## RbNaHI (P4mm)
DFT-PBE results
static dielectric constant ε$_{0}$: 8.3

## GaYN$_{2}$ (R3m)
PET-OMat-S (machine-learned potential) results
bulk modulus: 114 GPa

## CoPd$_{2}$Ni (P4/mmm), (110)-plane biaxial strain: -1.5%
DFT (LDA) results
computed electronic band gap: 0.00 eV

## GeSi$_{3}$ (R3m), (0001)-plane biaxial strain: -1.5%
HSE06@PBE results
computed electronic band gap: 0.92 eV

## zirconium(III) nitride (P6$_{3}$/mmc), (10$\bar{1}$0)-plane biaxial strain: +1.5%
PET-OMat-S (machine-learned potential) results
average volume per atom: 12.4 Å3/atom
experimental value: unstrained ZrN (Fm-3m): volume 11.99 Å³/atom (diffraction)

## Co2Ag (I4/mmm), -2.4% biaxial strain in the (001) plane
EAM (force field) results
ΔE vs. the undeformed cell: 6.366 meV per atom
mean biaxial stress (tension positive): -3.377 GPa

## ScCo$_{3}$C (Pm$\bar{3}$m)
TPSS results
remark: doubtful
D(E) averaged from about 0.2 eV below to about 0.2 eV above E$_{F}$: 0.350 states/eV per atom

## Sc2TaNbO8 (P2), -2.4% uniaxial strain along [100]
DFT-PBEsol results
conduction-band effective mass: 1.98 m0

## NaLiY$_{2}$Te$_{4}$ (Cm)
DFT (LDA) results
average volume per atom: 28.0 Å3/atom

## InGa3Al2N6 (Cm), +1% uniaxial strain along [010]
rSCAN results
m$_{h}$* (harmonic average over directions): 0.556 m0

## CuCo$_{3}$ (P4/mmm)
EAM (force field) results
shear modulus (VRH average): 61.15 GPa
modulus of elasticity (Hill average): 162.5 GPa
elastic tensor component C$_{11}$: 269.8 GPa
elastic tensor component C$_{12}$: 70.70 GPa
elastic tensor component C$_{13}$: 136.3 GPa
elastic tensor component C$_{33}$: 198.1 GPa

## Ru$_{3}$Cu$_{3}$Al$_{2}$ (R$\bar{3}$m)
DFT-PBE results
remark: doubtful: it includes the strain energy of another functional's geometry
enthalpy of formation: -0.08 eV/atom

## fcc indium metal
DFT-PBE results
D(E) averaged from about 0.2 eV below to about 0.2 eV above E$_{F}$: 0.485 states/eV per atom
shear modulus (VRH average): 3.05 GPa
modulus of elasticity (Hill average): 8.89 GPa
elastic tensor component C$_{11}$: 35.61 GPa
elastic tensor component C$_{12}$: 34.66 GPa
elastic tensor component C$_{44}$: 8.03 GPa
experimental value: In (A6, I4/mmm): shear modulus 3.68 GPa; In (I4/mmm): Young's modulus 11 GPa (293 K)

## scandium orthoaluminate (C2/c), at p = 4 GPa
DFT (r2SCAN) results
m$_{h}$* (harmonic average over directions): 0.939 m0

## Mg$_{4}$HfSiO$_{8}$ (C2/m), -2% [010] uniaxial strain
PET-OMAD-S (machine-learned potential) results
ΔE vs. the undeformed cell: 2.208 meV per atom
uniaxial stress (tension positive): -3.368 GPa

## FeCoNi (Imm2), (001)-plane biaxial strain: +3%
MEAM (force field) results
average volume per atom: 11.8 Å3/atom

## Na$_{2}$TaAsO$_{6}$ (R$\bar{3}$)
DFT (r2SCAN) results
conduction-band effective mass: 0.45 m0

## HfZr$_{2}$TaO$_{8}$ (Amm2)
SevenNet-l3i5 (machine-learned potential) results
average volume per atom: 11.4 Å3/atom

## MgSnAs$_{2}$ (R3m), +3% [0001] uniaxial strain
DFT-PBE results
cell length a: 4.318 Å
cell parameter along the c axis: 21.70 Å
density: 4.164 g/cc
average nearest-neighbor distance: 2.621 Å
d$_{min}$(Sn–first shell): 2.586 Å
longest Sn bond length in the first coordination shell: 2.758 Å

## Mg$_{4}$ZrSnO$_{8}$ (F$\bar{4}$3m)
rigid-ion Morse (force field) results
lowest q = 0 optical phonon frequency ν$_{opt}$ (minus sign if imaginary): 139.2 cm⁻¹

## dipotassium hexaiodorhenate (Fm$\bar{3}$m)
DFT (r2SCAN) results
remark: not the ground state
shear modulus (VRH average): 5.65 GPa
modulus of elasticity (Hill average): 14.70 GPa
elastic tensor component C$_{11}$: 17.18 GPa
elastic tensor component C$_{12}$: 9.93 GPa
elastic tensor component C$_{44}$: 7.61 GPa
highest spin magnetic moment among all atomic sites: 2.519 μB

## Hf$_{2}$ZrS$_{6}$ (C2/m)
PET-OMat-S+D3(BJ) (machine-learned potential) results
lowest q = 0 optical phonon frequency ν$_{opt}$ (minus sign if imaginary): 55.73 cm⁻¹

## MoSSe, 2D sheet, +1% equibiaxial in-plane strain
GFN1-xTB (tight binding) results
remark: without LO-TO splitting
highest optical phonon frequency at Γ: 372 cm⁻¹

## Co$_{2}$MoVP$_{4}$ (P$\bar{6}$m2), +3% [0001] uniaxial strain
DFT-PBEsol results
average volume per atom: 12.7 Å3/atom